Computed values

## IrCo4Ag3 (#156)
PET-OMat-S (machine-learned potential) results
Hill-averaged shear modulus G_H: 49.35 GPa
VRH Young's modulus: 133.4 GPa
elastic tensor component C11: 260.1 GPa
elastic tensor component C12: 129.5 GPa
elastic tensor component C13: 89.33 GPa
elastic tensor component C33: 220.6 GPa

## Al6Sn5 (#167)
DFT-PBEsol results
Hill-averaged shear modulus G_H: 30.88 GPa
VRH Young's modulus: 78.14 GPa
elastic tensor component C11: 93.23 GPa
elastic tensor component C12: 31.58 GPa
elastic tensor component C13: 33.01 GPa

## carbon dioxide (#64)
optB88-vdW results
Hill-averaged shear modulus G_H: 6.32 GPa
VRH Young's modulus: 16.17 GPa
Poisson's ratio (Voigt–Reuss–Hill average): 0.279
measured: CO2 (Pa-3): Poisson's ratio 0.26 (80 K); CO2 (solid, Pa-3): Young's modulus 13.12 GPa (80 K)

## Cu4ZnAl (#2)
PET-OMat-S (machine-learned potential) results
Hill-averaged shear modulus G_H: 40.04 GPa
VRH Young's modulus: 108.4 GPa
Poisson's ratio (Voigt–Reuss–Hill average): 0.354
longitudinal acoustic velocity (polycrystalline average): 4.823 km s⁻¹
polycrystalline shear wave velocity: 2.294 km s⁻¹
Θ_D (elastic): 330.1 K

## double perovskite barium magnesium tungstate (#225)
DFT-PBEsol results
Hill-averaged shear modulus G_H: 81.88 GPa
VRH Young's modulus: 204.6 GPa
Poisson's ratio (Voigt–Reuss–Hill average): 0.249
longitudinal acoustic velocity (polycrystalline average): 5.792 km s⁻¹
polycrystalline shear wave velocity: 3.347 km s⁻¹

## Ba2MgSeO6 (#225)
DFT-PBEsol results
Hill-averaged shear modulus G_H: 80.83 GPa
VRH Young's modulus: 200.7 GPa
elastic tensor component C11: 203.5 GPa
elastic tensor component C12: 92.52 GPa
elastic tensor component C44: 104.0 GPa

## Ru2Pt2PdMn2Ni (C2/m)
PET-OMat-S (machine-learned potential) results
Hill-averaged shear modulus G_H: 106.1 GPa
VRH Young's modulus: 268.8 GPa
Poisson's ratio (Voigt–Reuss–Hill average): 0.267
longitudinal acoustic velocity (polycrystalline average): 5.080 km s⁻¹
polycrystalline shear wave velocity: 2.866 km s⁻¹
Θ_D (elastic): 394.4 K

## CaNiCoC2 (#119)
PET-OMat-S (machine-learned potential) results
Hill-averaged shear modulus G_H: 55.44 GPa
VRH Young's modulus: 143.6 GPa
elastic tensor component C11: 279.5 GPa
elastic tensor component C12: 72.87 GPa
elastic tensor component C13: 58.30 GPa
elastic tensor component C33: 155.8 GPa

## Ca3CoO (#221)
DFT-PBEsol results
remark: doubtful
Hill-averaged shear modulus G_H: 32.86 GPa
VRH Young's modulus: 81.15 GPa
elastic tensor component C11: 92.45 GPa
Poisson's ratio (Voigt–Reuss–Hill average): 0.235
longitudinal acoustic velocity (polycrystalline average): 5.453 km s⁻¹
polycrystalline shear wave velocity: 3.211 km s⁻¹

## Ta2Pd (#140)
EAM (force field) results
Hill-averaged shear modulus G_H: 60.24 GPa
VRH Young's modulus: 165.8 GPa
elastic tensor component C11: 303.4 GPa
elastic tensor component C12: 232.5 GPa
elastic tensor component C13: 173.3 GPa
elastic tensor component C33: 271.6 GPa

## Al5InNP3As2 (#6)
PET-OMAD-S (machine-learned potential) results
Hill-averaged shear modulus G_H: 39.97 GPa
VRH Young's modulus: 102.9 GPa
Poisson's ratio (Voigt–Reuss–Hill average): 0.287
theoretical Vickers hardness (H_v, empirical model): 6.036 GPa
longitudinal acoustic velocity (polycrystalline average): 6.184 km s⁻¹
polycrystalline shear wave velocity: 3.381 km s⁻¹

## hafnium diantimonide (#62)
MACE-MPA-0 (machine-learned potential) results
Hill-averaged shear modulus G_H: 48.88 GPa
VRH Young's modulus: 125.8 GPa
Poisson's ratio (Voigt–Reuss–Hill average): 0.287
longitudinal acoustic velocity (polycrystalline average): 4.051 km s⁻¹
polycrystalline shear wave velocity: 2.214 km s⁻¹
Θ_D (elastic): 256.9 K